compound & symmetry & system & method & remark & result & lab value \\
\hline
CoPr3Ge3 & No. 12 & - & DFT (PBE) & - & energy of formation -0.70 eV per atom & - \\
LiMg2O4 & Imma & - & DFT (PBEsol) & - & volume 9.7 Å³ per atom & - \\
HfZrBa2O6 & No. 123 & - & DFT (PBE) & - & shear modulus (Hill average) 96.67 GPa; Young's modulus (Hill average) 240.0 GPa; Poisson's ratio (Hill average) 0.241; longitudinal speed of sound in a polycrystal 6.309 km/s; transverse speed of sound in a polycrystal 3.684 km/s & - \\
AlGa5As6 & No. 146 & - & PET-OMat-S (machine-learned potential) & - & shear modulus (Hill average) 38.35 GPa; Young's modulus (Hill average) 94.80 GPa; elastic constant C11 115.2 GPa; elastic constant C12 39.58 GPa; elastic constant C13 23.60 GPa; elastic constant C33 134.6 GPa & - \\
cuprite (Cu2O) & - & ε_[111] = +3%, uniaxial & DFT (PBEsol) & - & volume 12.8 Å³ per atom & unstrained Cu2O (Pn-3m): volume = 12.96 Å³/atom (diffraction) \\
NiTaGeSi & No. 6 & - & DFT (PBE) & - & volume 14.8 Å³ per atom & - \\
CsCl-type CsH & No. 221 & +1.5% shear, axes [110] and [001] & DFT-LDA & - & energy relative to the unstrained cell 0.166 meV/atom; shear stress 0.151 GPa & - \\
AgCuCoSn & F-43m & - & WC & - & energy of formation 0.23 eV per atom & - \\
MnBaS3 & No. 194 & - & PET-OMat-S (machine-learned potential) & without LO-TO splitting & top optical phonon 343 cm⁻¹ & - \\
MgB2TiO6 & No. 148 & - & DFT (PBE) & - & bulk modulus 141 GPa & - \\
D03 GaFe3 & - & - & DFT (PBE) & - & volume 12.1 Å³ per atom & GaFe3 (Pm-3m): volume = 12.45 Å³/atom (diffraction) \\
PdZrGeSi & No. 6 & - & DFT (PBEsol) & - & volume 16.7 Å³ per atom & - \\
TiBi2PbO6 & No. 146 & under biaxial strain of +2% in the (0001) plane & DFT (PBEsol) & - & energy relative to the unstrained cell 6.929 meV/atom; mean in-plane stress, positive in tension 3.923 GPa & - \\
BiSbTe3 & - & freestanding sheet, +0.8% equibiaxial in-plane strain & PET-OMAD-S (machine-learned potential) & - & lowest optical phonon at the zone centre (negative if imaginary) 41.13 cm⁻¹ & - \\
YTiAl2O6 & I-42m & - & PBEsol0 & - & largest spin moment on one atom 0.757 μB & - \\
Sn2NiO5 & No. 63 & - & PBE+U & - & largest spin moment on one atom 1.800 μB & - \\